First-principles data

Task: estimate the r2SCAN+U result for Cr2Si2O7 (space group P-31m, no. 162).
Answer: formation energy -2.7 eV per atom

Q: What does r2SCAN+U give for KCdCrF5 (space group Pmmm, no. 47)?
A: The formation energy is -2.6 eV per atom.

Task: estimate the r2SCAN result for ZrRhSi (space group Pnma, no. 62).
Answer: formation energy -1.2 eV per atom

Task: estimate the r2SCAN+U result for Co3AsO6 (space group R3, no. 146).
Answer: formation energy -1.4 eV per atom

Task: estimate the r2SCAN result for CaY4Si3O13 (space group P-6, no. 174).
Answer: formation energy -3.6 eV per atom

Q: What does r2SCAN give for Yb2SiO4 (space group C2/m)?
A: The formation energy is -3.2 eV per atom.

As measured, Bi2O3 (P21/c) has a formation enthalpy of -138 kcal/mol (298 K).
Task: estimate the r2SCAN+D4 result for Bi2O3 (bismuth(III) oxide) (space group R-3c, no. 167).
Answer: formation energy -1.3 eV per atom

Q: What does r2SCANh give for AgBS2 (space group I-42d, no. 122)?
A: The formation energy is -0.4 eV per atom.

Q: What does r2SCAN+rVV10 give for Ag2CdI4 (silver cadmium iodide) (space group R3m, no. 160) (without spin polarization)?
A: The formation energy is -0.4 eV per atom.

Task: estimate the PBE result for SmPtGe (space group Pnma, no. 62).
Answer: formation energy -1.1 eV per atom

Task: estimate the r2SCAN+U+rVV10 result for Mn4AsBr5 (space group I4_1/a, no. 88).
Answer: formation energy -0.9 eV per atom

Task: estimate the r2SCAN result for WRh6Pt2Zn (space group C2/m, no. 12).
Answer: formation energy -0.2 eV per atom

Task: estimate the PBE result for Ge3B4O8S4 (space group P1, no. 1).
Answer: formation energy -1.6 eV per atom

Task: estimate the r2SCAN result for Na2AgBiO4 (space group P2/c, no. 13).
Answer: formation energy -1.2 eV per atom

Q: What does r2SCAN give for LuScCm2O6 (space group C2/m, no. 12)?
A: The formation energy is -3.6 eV per atom.

Task: estimate the r2SCAN+rVV10 result for Si2H6S (space group P42nm).
Answer: formation energy -0.1 eV per atom

Task: estimate the r2SCAN result for Zr2NiRh5B2 (space group I4/mmm, no. 139).
Answer: formation energy -0.7 eV per atom

Q: What does r2SCAN give for ThPdAsN (space group P4/nmm)?
A: The formation energy is -1.3 eV per atom.

Q: What does r2SCAN give for Na2WReO6 (space group Fm-3m, no. 225)?
A: The formation energy is -2.1 eV per atom.

Measurements on Zn2(AsO4)(OH) (Pnnm) find a formation enthalpy of -1402 kJ/mol (powder, 298.15 K, acid-solution calorimetry in 5 N HCl).
Q: What does PBE give for Zn2(AsO4)(OH) (space group P-1, no. 2)?
A: The formation energy is -1.3 eV per atom.

When CaF2 (Fm-3m) is measured, the formation enthalpy is -1219.6 kJ/mol (fluorite, 298.15 K).
Q: What does r2SCAN give for CaF2 (space group Fm-3m)?
A: The formation energy is -4.2 eV per atom.

Task: estimate the PBE result for Li2US2 (space group I4/mmm).
Answer: formation energy -1.1 eV per atom

Task: estimate the r2SCAN result for Fe2CoSi2 (space group C2/m, no. 12).
Answer: formation energy -0.3 eV per atom

Q: What does r2SCAN+rVV10 give for YC7I2 (space group C2/m)?
A: The formation energy is -0.4 eV per atom.